Simulation summary

r2SCAN gives GeTe$_{3}$I$_{2}$ [P$\bar{3}$m1] an average electron effective mass of 0.25 m₀.

r2SCAN gives OsIr$_{7}$Al$_{8}$ [Pm$\bar{3}$m] a magnetization M of 0.00 μB per atom.

r2SCAN+rVV10 gives Rb$_{2}$Sn$_{2}$O$_{3}$ [R$\bar{3}$m] an effective hole mass m$_{h}$* along the direction of largest mass of 0.35 m₀, a splitting between the top two valence bands at the VBM of 2.30 eV, a minimum interband spacing to the next-higher band over near-edge electron states of 0.00 eV and a minimum VB1–VB2 splitting over states near the VBM of 2.20 eV.

r2SCAN predicts that Li$_{4}$Ba$_{3}$Si$_{2}$N$_{6}$ [C2/m] has an average electron effective mass of 0.80 m₀.

r2SCAN gives zinc tetracyanonickelate [P4$_{2}$/mcm] a calculated VBM–CBM gap of 3.43 eV.

r2SCAN+rVV10 predicts that Rb$_{3}$Sb$_{2}$Br$_{9}$ [P$\bar{3}$m1] has an E$_{f}$ of -1.27 eV per atom.

r2SCAN with independent particles and HSE06's gap gives LuGaF$_{6}$ [R$\bar{3}$] (gap: HSE06, wavelength: 589, thickness: 500) an ion-clamped dielectric constant within the independent-particle approximation (IPA) of 2.02.

HSE06+D3 predicts that ordered Hg$_{0.5}$Zn$_{0.5}$Cl$_{2}$ [P$\bar{4}$2c] has a magnetization M of 0.00 μB per atom.

r2SCAN predicts that CsHBr$_{4}$ [Cm] has a ρ$_{calc}$ of 3.73 g/cm3 and an energy relative to competing phases of 9 meV/atom.

HSE06 predicts that strontium niobium oxynitride [Ima2] has a calculated VBM–CBM gap of 2.62 eV. In experiments on SrNbO2N (perovskite), the optical gap is 1.8 eV (powder, approximate value).

r2SCAN+rVV10 predicts that KAg$_{2}$P [Fddd] has a magnetization M of 0.00 μB per atom.

PBEsol predicts that NiPtZn$_{2}$ [P4/mmm] has an electrical resistivity at 300 K of 4.3 μΩ-cm.

HSE06 gives GaBr$_{3}$Cl$_{6}$ [R$\bar{3}$] a calculated smallest direct band-gap energy E$_{g}$,dir of 3.39 eV.

r2SCAN predicts that Nb$_{3}$Re$_{2}$ [P4/mmm] has a magnetization M of 0.00 μB per atom.

PBEsol gives MgB [P6$_{3}$/mmc] a 300 K nanowire resistivity for a square cross section 8 nm on a side of 19.1 μΩ-cm.

r2SCAN+rVV10 gives BaZrCl6 [R-3] an E$_{f}$ of -2.46 eV per atom.

r2SCAN+rVV10 predicts that NaCaI$_{3}$ [R3c] has a magnetization M of 0.00 μB per atom.

an optimally tuned hybrid (PBE-based, with a spin-orbit correction) gives CuScS$_{2}$ [P3m1] a calculated E$_{g}$,dir − E$_{g}$,fund (OT hybrid functional) of 0.77 eV.

r2SCAN+rVV10 with independent particles and HSE06's gap, where absorption reaches 1 per μm predicts that RuAsSe [P2$_{1}$/c] (remark: by direct transitions alone, 0.43 eV above the indirect gap) has a photon energy at which the absorption coefficient reaches 1 μm⁻¹ of 1.67 eV.

rev-vdW-DF2 gives MgGa$_{2}$Te$_{2}$ [R$\bar{3}$m] a magnetization M of 0.00 μB per atom.

r2SCAN predicts that Na$_{2}$Au [Fddd] has an electrical resistivity due to phonon scattering at room temperature in the direction of highest conductivity, calculated with r²SCAN of 5.30 μΩ-cm, a resistivity anisotropy ρ$_{max}$/ρ$_{min}$ (r2SCAN) of 5.47, a r2SCAN electron-phonon resistivity at 77 K in the Ziman approximation of 1.99 μΩ-cm, a temperature coefficient of the phonon-limited resistivity at room temperature in r2SCAN of 0.344 % per K, a τ$_{Drude}$ (300 K, r2SCAN) of 20.8 fs and a Drude plasma frequency calculated with r2SCAN of 5.01 eV.

r2SCAN+rVV10 predicts that PbPoF$_{6}$ [Fm$\bar{3}$m] has a ρ$_{calc}$ of 4.60 g/cm3 and an E$_{coh}$ of 3.73 eV per atom.

r2SCAN+rVV10 predicts that SrSiF6 [R-3m] has a mean atomic volume of 11.4 Å3/atom.

r2SCAN gives LiCuTi2O3 [P4/mmm] a √⟨v_F²⟩ of 4.68 10⁵ m/s.

r2SCAN+rVV10 gives ScAl3C3 [R-3m] a calculated VBM–CBM gap of 0.00 eV.

r2SCAN gives Na$_{2}$Ni$_{3}$S$_{4}$ [P1] a magnetization M of 0.00 μB per atom.

a learned potential, harmonic, on a structure that the potential relaxed and DFT didn't gives LiCl3 [Pnma] a wavenumber of the lowest-lying q = 0 optical phonon computed with an ML potential (negative for an unstable mode) of -30 cm-1, a highest zone-centre mode wavenumber from an ML force field neglecting LO/TO splitting of 547 cm-1, a lowest cell-doubling zone-boundary phonon frequency (MLIP, imaginary modes shown as negative) of -27 cm-1, an imaginary soft-mode frequency from an ML potential (most negative value, 0 if none) of -30 cm-1 and a maximum phonon frequency (machine-learning potential) of 548 cm-1.

HSE06 predicts that Rb$_{2}$CaO$_{2}$ [Ibam] has a calculated smallest direct band-gap energy E$_{g}$,dir of 3.71 eV.

rev-vdW-DF2 gives cubic GeTe [Fm-3m] a mean atomic volume of 26.8 Å3/atom. Measurements on it find a volume of 26.81 Å³/atom (diffraction).

r2SCAN, from the optical spectrum predicts that Lu3CuC4 [Immm] has a free-carrier plasma energy of 3.40 eV.

r2SCAN+rVV10 predicts that lutetium sulfide [Pnma] has a mean atomic volume of 20.0 Å3/atom.

PET-MAD, quasi-harmonic to first order (on a structure that the potential relaxed and DFT didn't) gives PaOsSb [F-43m] a direction-averaged linear CTE at room temperature (MLIP) of 8.1 ×10⁻⁶ K⁻¹, a mean α$_{L}$ (ML potential, 300–1000 K) of 8.2 ×10⁻⁶ K⁻¹, an average Grüneisen parameter at room temperature from a machine-learning potential of 1.89, a MLIP-predicted coefficient of thermal expansion α$_{a}$ at room temperature of 8.1 ×10⁻⁶ K⁻¹, a linear thermal expansivity parallel to b at room temperature (machine-learned force field) of 8.1 ×10⁻⁶ K⁻¹ and a thermal expansion coefficient along the c axis at room temperature from a machine-learned potential of 8.1 ×10⁻⁶ K⁻¹.